Computed values

Compound  Space group  Case  Method  Remark  Result  observed
AlO6Y3  R3, rhombohedral  -  DFT-PBE  -  mean electron mass 0.57 m_e  -
GaInN3Y  P3m1, trigonal  -  DFT-PBEsol  -  volume 12 Å³/atom  -
CdTe  -  -  HSE06@PBE  -  calculated band gap 1.4 eV  band gap 1.5 eV (bulk)
ClCrO  -  2D sheet, biaxial in-plane strain ε = +1.6%  DFT-PBEsol  -  electron affinity 5.1 eV  -
ordered Sc0.5Ga0.5N  R-3m, rhombohedral  -  DFT-PBEsol  -  calculated smallest direct gap 2.860 eV  -
Ag3Sn  P-6m2, hexagonal  pressure: 7.5 GPa  WC  -  volume 17 Å³/atom  Ag3Sn (Pmmn) at ambient pressure: volume 18.49 Å³/atom (diffraction)
Mo5N6W  C2/m, monoclinic  ε_[001] = +1%, uniaxial  DFT-PBEsol  -  volume 10 Å³/atom  -
Bi2SnTe4  Cmme, orthorhombic  -  PET-OMAD-S (machine-learned potential)  -  energy of formation -0.1 eV/atom  Bi2SnTe4 (R-3m): formation enthalpy -170.5 kJ/mol (298 K, EMF)
YLuAl2O6  P-3m1  +1.2% uniaxial strain along [0001]  DFT (r2SCAN)  -  volume 12 Å³/atom  -
ordered Zr0.25Ti0.75O2  P-4m2, tetragonal  -2.4% isotropic strain within the (001) plane  DFT-PBE  -  volume 12 Å³/atom  -
L10 FeNi  P4/mmm, tetragonal  -  MEAM (force field)  -  shear modulus (Hill average) 70.91 GPa; Young's modulus (Hill average) 188.0 GPa; elastic constant C11 332.9 GPa; elastic constant C12 90.91 GPa; elastic constant C13 111.0 GPa; elastic constant C33 325.6 GPa  -
Mo2W  Fmmm, orthorhombic  +1.5% biaxial (001) strain at constant perpendicular cell length  RPBE  -  density of states within about 0.2 eV of the Fermi level 0.558 states/eV per atom; mean Fermi velocity 7.277 10⁵ m/s  -
Ba3S7Zr2  I4/mmm, tetragonal  -  DFT-PBE  -  lattice constant a 5.024 Å; lattice constant c 25.73 Å; density 4.188 g/cm³; mean distance to the nearest neighbour 2.704 Å; shortest distance from Zr to its first shell of neighbours 2.514 Å; longest distance from Zr to its first shell of neighbours 2.584 Å  a = 4.998, c = 25.502 Å (295 K, diffraction)
ordered W0.75Mo0.25S2  Pmm2, orthorhombic  -  PBE+D3(BJ)  -  longest distance from W to its first shell of neighbours 2.407 Å  -
Rh2TiW  P4/mmm, tetragonal  -0.8% isotropic strain within the (001) plane  DFT-PBE  -  density of states within about 0.2 eV of the Fermi level 0.891 states/eV per atom; mean Fermi velocity 3.964 10⁵ m/s; energy relative to the unstrained cell 2.337 meV/atom; mean in-plane stress, positive in tension -3.213 GPa  -
MnP-type NiSi  Pnma  -1% biaxial strain in the (001) plane  DFT (r2SCAN)  -  volume 12 Å³/atom  unstrained NiSi (Pnma): volume 12.09 Å³/atom (diffraction)
Cl4CrCs2  I4/mmm, tetragonal  +2% isotropic strain within the (001) plane  SevenNet-l3i5 (machine-learned potential)  -  volume 33 Å³/atom  -
ordered CsGeCl1.5Br1.5  Cm, monoclinic  under +1.5% shear between [001] and [010]  DFT (LDA)  doubtful: the gap is so narrow that the bands may be inverted  mean electron mass 0.09 m_e  -
ordered Ge0.75Si0.25  Cm, monoclinic  -  PET-MAD-S 1.6 (machine-learned potential)  -  volume 22 Å³/atom  -
chalcopyrite-type GeP2Zn  -  ε_[001] = +1%, uniaxial  HSE06@PBE  -  calculated band gap 1.9 eV  unstrained GeP2Zn (I-42d): band gap 2.05 eV (experimental pseudodirect gap quoted from Landolt-Börnstein)
ordered InTe0.5Se0.5  R3m, rhombohedral  -  PBE+D3(BJ)  -  lattice constant a 4.184 Å; lattice constant c 25.40 Å; density 5.641 g/cm³; mean distance to the nearest neighbour 2.755 Å  -
Hf3MoN6Ti2  Pm, monoclinic  -  DFT (r2SCAN)  -  density of states within about 0.4 eV of the Fermi level 0.363 states/eV per atom  -
In3AlN4  Pm  -1.5% biaxial strain in the (100) plane  DFT-PBEsol  -  mean electron mass 0.07 m_e  -
Nb2WMoO8  Cmm2  -  TPSS  -  density of states within about 0.4 eV of the Fermi level 0.388 states/eV per atom  -
Pb2ZrSnO6  P4mm  on the lattice of Pb2TiSnO6  DFT-PBEsol  -  calculated smallest direct gap 2.712 eV  -
BiSSbTe2  -  2D sheet, biaxial in-plane strain ε = +4.5%  DFT-PBEsol  -  lowest optical phonon at the zone centre (negative if imaginary) 37.34 cm⁻¹  -
MgS2SeZn2  P3m1, trigonal  -  PET-MAD-S 1.6 (machine-learned potential)  -  lowest optical phonon at the zone centre (negative if imaginary) 56.17 cm⁻¹  -
CuGa5Se8  P-42m, tetragonal  -  DFT-PBEsol  -  lattice constant a 5.445 Å; lattice constant c 11.06 Å; density 5.285 g/cm³; mean distance to the nearest neighbour 2.415 Å; shortest distance from Se to its first shell of neighbours 2.395 Å; longest distance from Se to its first shell of neighbours 2.486 Å  -
ordered HfSi1.5Ge2.5  I-4m2, tetragonal  -  PET-MAD-S 1.6 (machine-learned potential)  without LO-TO splitting  top optical phonon 373 cm-1  -
SSe5Zn6  P3m1, trigonal  -  PET-OMat-S (machine-learned potential)  -  energy of formation -0.7 eV/atom  -
Nb2O8TiV  Cm, monoclinic  ε_[010] = +0.75%, uniaxial  DFT-PBEsol  -  longest distance from V to its first shell of neighbours 2.185 Å; mean transverse strain -0.285 %  -
O6SrTiY2  R32, rhombohedral  -  DFT-PBE  -  calculated smallest direct gap 2.386 eV  -